DFT results

We ran HISS on alpha-NiMoO4 (C2/m) and found that its calculated largest energy gap near the Fermi level is 4.625 eV, its calculated E_LUMO − E_HOMO is 4.625 eV and its highest spin magnetic moment among all atomic sites is 1.758 μB. Experiment gives it a band gap of 2.2 eV and an ordered moment of 1.62 μB (for Ni, 1.5 K, neutron powder diffraction).